Computed values

* BaSrSi4 (space group I-4m2), (100) surface, 6.7 Å film: GGA-PBEsol density of states within about 0.2 eV of the Fermi level 0.449 states/eV per atom
* BiSbSe2Te (space group R3m): HSE calculated smallest direct gap 0.693 eV [lab value: BiSbSe2Te (alloy, R-3m): band gap 0.26 eV (5 K, onset of infrared transmittance)]
* FeNi (space group R-3m): GGA-PBE magnetic moment 1.58 μB/atom [lab value: FeNi (alloy, Fm-3m): saturation moment per atom 1.64 μB (magnetic induction)]
* AlGaSb2 (space group P-4m2): GGA-PBEsol volume 29.0 Å³/atom
* SnSrSe2 (space group R-3m): GGA-PBE formation energy -1.21 eV/atom
* ordered GaTa0.75Nb0.25O4 (space group I-42m): GGA-PBE (remark: doubtful: it includes the strain energy of another functional's geometry) formation energy -2.36 eV/atom
* ordered Al0.5In0.5B3N4 (space group Cm): GGA-PBEsol energy of mixing from AlB3N4 and InB3N4 in the Pm structure 17.48 meV/atom
* GaBa3N3, slab model of the (0001) surface, thickness ≈ 8 Å, indices referred to the ordered cell, Al substituted for the outermost Ga: PW91 electron affinity 2.25 eV